Computed values

When AlB2-type yttrium diboride is calculated with HSE06, the formation energy per atom is -0.61 eV atom⁻¹.
We ran HSE06 on millerite (NiS) (R3m) and found that its formation energy per atom is -0.58 eV atom⁻¹. Experimentally, NiS (R3m) has a formation enthalpy of -82 kJ/mol (millerite, 298.15 K).
We ran GGA-PBEsol on Cs2Sb (Pnma, #62) (remark: it relaxed far from the starting structure) and found that its formation energy per atom is -0.45 eV atom⁻¹.
When YAP (yttrium orthoaluminate) is calculated with SCAN, the formation energy per atom is -3.68 eV atom⁻¹. As measured, YAlO3 (Pnma) has a formation enthalpy of -1813.4 kJ/mol (perovskite, 298 K).
We ran PET-OMat (a learned potential that was trained on PBE), at its own relaxed structure and not DFT's on lithium oxide (Fm-3m, #225) and found that its formation energy per atom is -1.86 eV atom⁻¹. Measurements on it find a formation enthalpy of -142.4 kcal/mol (fluorite type, 298 K).
We ran HSEsol on gadolinium scandate (Pnma, #62) and found that its formation energy per atom is -3.75 eV atom⁻¹.
We ran HSE06+D3 on rock-salt strontium telluride (Fm-3m, #225) and found that its formation energy per atom is -2.02 eV atom⁻¹.
We ran r²SCAN on hexagonal perovskite Ba5Ta4O15 and found that its formation energy per atom is -3.29 eV atom⁻¹.
We ran optB88-vdW on hexagonal sodium antimonide (P63/mmc, #194) and found that its formation energy per atom is -0.51 eV atom⁻¹. As measured, it has a formation enthalpy of -219.5 kJ/mol (298 K).
We ran rVV10 on RTP (rubidium titanyl phosphate) and found that its formation energy per atom is -2.74 eV atom⁻¹.
When mullite-type BiMn2O5 is calculated with rVV10, the formation energy per atom is -1.80 eV atom⁻¹.
When Sc2Co (I4/mcm, #140) is calculated with LDA, the formation energy per atom is -0.30 eV atom⁻¹. Measurements on it find a formation enthalpy of -80.09 kJ/mol (powder, direct synthesis calorimetry).
We ran r²SCAN on α-lithium nitride and found that its formation energy per atom is -0.44 eV atom⁻¹. Measurements on it find a formation enthalpy of -164.93 kJ/mol (298 K, solution calorimetry).
When MnPd (Pm-3m, #221) is calculated with r²SCAN, the formation energy per atom is -0.55 eV atom⁻¹.
When pyrochlore ytterbium titanate is calculated with r2SCAN+D3, the formation energy per atom is -3.48 eV atom⁻¹.
We ran LDA on CsHoZnTe3 (Cmcm, #63) and found that its formation energy per atom is -1.09 eV atom⁻¹.
When NbIr (P4/mmm, #123) is calculated with B3LYP, the formation energy per atom is -0.68 eV atom⁻¹.
When NaH3Se2O6 (P21/c) is calculated with rev-vdW-DF2, the formation energy per atom is -1.08 eV atom⁻¹. As measured, it has a formation enthalpy of -1316.6 kJ/mol (single crystal, 298.15 K, solution/reaction calorimetry).
When Na2IrO3 (C2/m) is calculated with optB88-vdW, the formation energy per atom is -1.43 eV atom⁻¹.
We ran GGA-PBEsol on Ba2BiInS5 (Cmc21, #36) and found that its formation energy per atom is -1.30 eV atom⁻¹.
When antimonselite (antimony selenide) is calculated with PBE+D3, the formation energy per atom is -0.27 eV atom⁻¹. Experimentally, Sb2Se3 (Pnma) has a formation enthalpy of -30.5 kcal/mol (298 K, high-temperature calorimetry).
We ran r2SCAN+D4 on RbOs2O6 (Fd-3m, #227) and found that its formation energy per atom is -1.35 eV atom⁻¹.
We ran GGA-PBEsol on monoclinic sodium antimony disulfide (C2/c, #15) and found that its formation energy per atom is -0.70 eV atom⁻¹.
We ran rev-vdW-DF2 on Cu2ZnSnS4 (I-4) and found that its formation energy per atom is -0.50 eV atom⁻¹. In experiments on Cu2ZnSnS4 (I-4), the formation enthalpy is -468 kJ/mol (at 298 K, by reaction calorimetry from simple sulphides).